First-principles data

DFT (PBE) gives Al3MgB8 in Pmmm ((001)-plane biaxial strain: +2.4%) a cell volume per atom of 9.1 A^3/atom.
In experiments on SrSiN2 (P21/c), the volume is 13.81 Å³/atom (diffraction). optB88-vdW gives SrSiN2 in P4/nmm a cell volume per atom of 12.9 A^3/atom.
DFT (PBEsol) gives ordered Sn0.25Si0.75 in R3m a cell volume per atom of 23.3 A^3/atom.
PBEsol+D3 gives Cd2SSe in P-4m2 a cell volume per atom of 26.0 A^3/atom.
DFT (PBE) gives MgSn3O4 in Pm (at 2 GPa) a cell volume per atom of 18.6 A^3/atom.
DFT (r2SCAN) predicts that WSiGe2 in P-4m2 has a cell volume per atom of 22.4 A^3/atom.
As measured, unstrained MnVAs (P4/nmm) has a volume of 14.97 Å³/atom (diffraction). DFT (PBEsol) predicts that MnVAs in P4/nmm ((100)-plane biaxial strain: +0.75%) (remark: doubtful: the cells may differ in a second way, such as a distortion that only some of them made, so their differences needn't come from the stated change) has a cell volume per atom of 13.5 A^3/atom.
PET-OMat-S (machine-learned potential) gives MoGeSi in I4mm (+1.6% biaxial strain in the (001) plane) a cell volume per atom of 14.8 A^3/atom.
Experimentally, TaSi2 (P6422) has a volume of 14.47 Å³/atom (diffraction). DFT (PBEsol) predicts that TaSi2 in Fddd has a cell volume per atom of 14.4 A^3/atom.
DFT-LDA gives Cu5IrWTi3 in Amm2 (at p = 2 GPa) a cell volume per atom of 13.0 A^3/atom.
DFT-LDA gives ordered Hg0.5Zn0.5Te in P3m1 a cell volume per atom of 30.3 A^3/atom.
PET-OMat-S (machine-learned potential) predicts that Nb2WMo in P2/m (-1.2% biaxial strain in the (100) plane) has a cell volume per atom of 16.9 A^3/atom.